DFT results

NbHf3N4 (C2/m, monoclinic), -2.4% equibiaxial strain in (010) by PET-OMat-S (machine-learned potential) -> volume 11 Å^3/atom
SiGe (P3m1, trigonal), under 4 GPa pressure by GGA-PBEsol -> volume 20 Å^3/atom
NiCu3 (Pmmm), -2.4% biaxial strain in the (001) plane by MACE-MPA-0 (machine-learned potential) -> volume 11 Å^3/atom
CsCl-type OsHf, +2% equibiaxial strain in (111) by MACE-MPA-0 (machine-learned potential) -> volume 18 Å^3/atom; vs lab value: unstrained OsHf (Pm-3m): volume 16.99 Å³/atom (diffraction)
Pt3CoSi4 (Pm, monoclinic) by PET-OMat-S (machine-learned potential) -> volume 14 Å^3/atom
CoGe2 (Cmce), +1% biaxial strain in the (001) plane by r²SCAN -> volume 14 Å^3/atom
baddeleyite-type NbNO (P2_1/c, monoclinic) by GGA-PBEsol -> volume 11 Å^3/atom; vs lab value: volume 10.65 Å³/atom (diffraction)
PbHfSi4N8 (Pm, monoclinic) by GGA-PBEsol -> volume 12 Å^3/atom
ZnSnN2 (P3m1) by GGA-PBE -> volume 14 Å^3/atom
NiCuLuGe2 (P4/nmm, tetragonal) by GGA-PBE -> volume 16 Å^3/atom
Mo2SSeTe2 (P3m1, trigonal), +2% equibiaxial strain in (0001) by r2SCAN+rVV10 -> volume 23 Å^3/atom
SnPdAg2 (Pm, monoclinic), -2% uniaxial strain parallel to [001] by MACE-MPA-0 (machine-learned potential) -> volume 18 Å^3/atom